Computed values

CaCuO2 (space group Cmmm)
functional: LDA+U
average volume per atom: 11.0 Å³/atom

TaNbWMo (space group F-43m)
functional: HISS
average volume per atom: 16.5 Å³/atom

Cu2GaMnSe4 (space group Ama2)
functional: GGA-PBEsol
remark: not the ground state
average volume per atom: 21.4 Å³/atom

L10 NiFe, under uniaxial strain of -1.5% in the [100] direction
functional: MACE-MPA-0 (machine-learned potential)
remark: not the ground state
average volume per atom: 11.3 Å³/atom
measured: unstrained NiFe (P4/mmm): volume = 11.49 Å³/atom (diffraction)

Zr2IrPd3Si4 (space group P-4m2)
functional: r²SCAN
average volume per atom: 15.9 Å³/atom

1T-niobium diselenide (space group P-3m1), under uniaxial strain of -1.2% in the [1-100] direction
functional: GFN1-xTB (tight binding)
average volume per atom: 17.2 Å³/atom
measured: unstrained NbSe2 (P-6m2): volume = 21.56 Å³/atom (diffraction)

CrO2Cl2 (space group P21), under 1 GPa
functional: r2SCAN+D3(BJ)
average volume per atom: 19.2 Å³/atom

MgCd3Zn2S6 (space group Cm)
functional: MACE-MPA-0 (machine-learned potential)
average volume per atom: 23.6 Å³/atom

Rb6OSe2 (space group P-3m1)
functional: r²SCAN
average volume per atom: 33.1 Å³/atom

ZrTiVN3 (space group P3m1), +0.8% biaxial strain parallel to (0001)
functional: revTPSS
average volume per atom: 10.1 Å³/atom

ruthenium(IV) oxide (RuO2) (space group C2/m)
functional: GFN1-xTB (tight binding)
average volume per atom: 11.2 Å³/atom
measured: RuO2 (P42/mnm): volume = 10.46 Å³/atom (diffraction)

Ti2TaSn (space group P42/mmc)
functional: r2SCAN+SOC
average volume per atom: 18.1 Å³/atom

Si2SbTe2Se (space group Pm)
functional: optB88-vdW
average volume per atom: 28.8 Å³/atom

C6Br8O4 (space group P-1), under 3 GPa
functional: r2SCAN+D4
average volume per atom: 18.3 Å³/atom

Ga7N3P3As (space group Imm2)
functional: GGA-PBEsol
average volume per atom: 16.2 Å³/atom

CoCuAuNi2 (space group P4mm), -1.6% biaxial strain parallel to (001)
functional: EAM (force field)
average volume per atom: 12.4 Å³/atom